In experiments on CaGe2O5 (P-1), the volume is 11.35 Å³/atom (diffraction). Calculations on triclinic CaGe₂O₅ with PBEsol yield an atomic volume of 11.4 Å^3/atom. With PET-MAD-S 1.6 (machine-learned potential), we obtain for RbIF₂ in P6₃/mmc an atomic volume of 29.0 Å^3/atom. With SOGGA11, we obtain for WMo₂CoRu in Fmm2 an atomic volume of 14.5 Å^3/atom. Calculations on InGaBi2S2 in Cm with HSE06+D3(BJ) yield an atomic volume of 26.4 Å^3/atom.